DFT results

MgRh2H6 (magnesium rhodium hydride) (I4/mmm)
functional: DFT (r2SCAN)
Bader charge of H: -0.08 e

Cr2VO7 (chromium vanadium oxide) (P63)
functional: r²SCAN+U
computed least direct gap: 1.60 eV

ordered MgHf0.5Ti0.5O3 (R3)
functional: r²SCANh
computed least direct gap: 4.69 eV
density: 5.75 g/cm³
energy above competing phases: 62 meV/atom

HfSiSe (P4/nmm)
functional: DFT (r2SCAN)
formation energy: -1.1 eV/atom

SrAgP (strontium silver phosphide) (P63/mmc)
functional: DFT (r2SCAN)
density: 5.38 g/cm³
energy above competing phases: -56 meV/atom
cohesive energy: 3.57 eV/atom

Sr4Ti2Ge3O10 (C2/m)
functional: DFT (r2SCAN)
formation energy: -2.7 eV/atom

As2Se2S (Cm)
functional: vdW-DF3-opt2
formation energy: -0.1 eV/atom

YBO2Se (Cmc21)
functional: hybrid DFT (HSE06)
computed band gap: 3.3 eV
experiment: band gap 3.45 eV (optical)

SrMgScF7 (strontium magnesium scandium fluoride) (Cmc21)
functional: r²SCAN+rVV10
formation energy: -4.1 eV/atom

Na3CrO4 (sodium chromium oxide) (I-42m)
functional: DFT (r2SCAN)
density: 2.64 g/cm³
cohesive energy: 4.23 eV/atom

LiCa2Sb (P63/mmc)
functional: DFT-PBE
volume: 32 Å³/atom

W2HI5 (Amm2)
functional: r²SCAN+U+rVV10
density: 5.95 g/cm³

RhBC2N2 (P-4m2)
functional: DFT (r2SCAN)
formation energy: 0.0 eV/atom

half-Heusler LiZnAs (F-43m)
functional: hybrid DFT (HSE06)
computed least direct gap: 1.52 eV
density: 4.68 g/cm³
energy above competing phases: -118 meV/atom
experiment: band gap 1.51 eV, density 4.58 g/cm³ (zincblende)

Tl3VS4 (thallium vanadium sulfide) (I-43m)
functional: DFT (r2SCAN)
density: 6.02 g/cm³
energy above competing phases: -95 meV/atom
cohesive energy: 3.58 eV/atom
experiment: density 6.24 g/cm³ (cubic)

MnCoIr2Si2 (manganese cobalt iridium silicide) (P21/m)
functional: DFT (r2SCAN)
formation energy: -0.6 eV/atom

Zr10Fe10Si10H9 (P-4)
functional: DFT-PBEsol
largest atomic moment: 0.43 μB
magnetisation: 0.02 T
size of the spin polarisation at Fermi level: 8 %
lead of parallel spins over the best other order: 5 meV per magnetic atom

Cr3F7 (chromium fluoride) (C2/m)
functional: r²SCAN+U
computed band gap: 1.9 eV

Sr2CuGaO3S (P4/nmm)
functional: DFT (r2SCAN)
density: 5.51 g/cm³
energy above competing phases: 15 meV/atom
cohesive energy: 4.94 eV/atom

Zr5MnSn3 (P63/mcm)
functional: DFT (r2SCAN)
magnetic moment: 0.0 μB/atom

CrO2 (chromium oxide) (Pnma)
functional: r²SCAN+U
density: 4.47 g/cm³
energy above competing phases: 76 meV/atom
states at Fermi level: 0.14 per eV per atom
experiment: CrO2 (P42/mnm): density 4.9 g/cm³

PbBi2TiO6 (lead bismuth titanium oxide) (Cmc21)
functional: DFT (r2SCAN)
density: 7.89 g/cm³
energy above competing phases: 66 meV/atom
cohesive energy: 4.76 eV/atom

BaZnOTe (R3m)
functional: hybrid DFT (HSE06)
magnetic moment: 0.0 μB/atom

intermetallic NaPtBi (P213)
functional: DFT (r2SCAN)
formation energy: -0.3 eV/atom

Li4NiRh3O8 (lithium nickel rhodium oxide) (R-3m)
functional: DFT (r2SCAN)
formation energy: -1.5 eV/atom

MnV2F6 (manganese vanadium fluoride) (P42/mnm)
functional: DFT-PBE
largest atomic moment: 4.15 μB
magnetisation: 0.10 T
lead of parallel spins over the best other order: -38 meV per magnetic atom

1T'''-MoS2 (P31m)
functional: r²SCAN+rVV10
formation energy: -0.8 eV/atom
experiment: MoS2 (P63/mmc): formation enthalpy -275.31 kJ/mol, or -0.95112 eV/atom (298 K)

Mg(OH)2·H2O (P1)
functional: r²SCAN+rVV10
volume: 8 Å³/atom

intermetallic YPtAl2 (Cmcm)
functional: DFT (r2SCAN)
formation energy: -1.1 eV/atom

Na2SrSe2 (sodium strontium selenide) (P-3m1), gap: G0W0, wavelength: 589, thickness: 500
functional: r²SCAN+rVV10
computed Kane energy of the transition across the least direct gap: 9.37 eV

YbNbO4 (C2/c)
functional: DFT (r2SCAN)
largest atomic moment: 0.94 μB
magnetisation: 0.16 T
lead of parallel spins over the best other order: 0.0 meV per magnetic atom

double perovskite La2CoFeO6 (R-3)
functional: DFT (r2SCAN)
bulk modulus: 182 GPa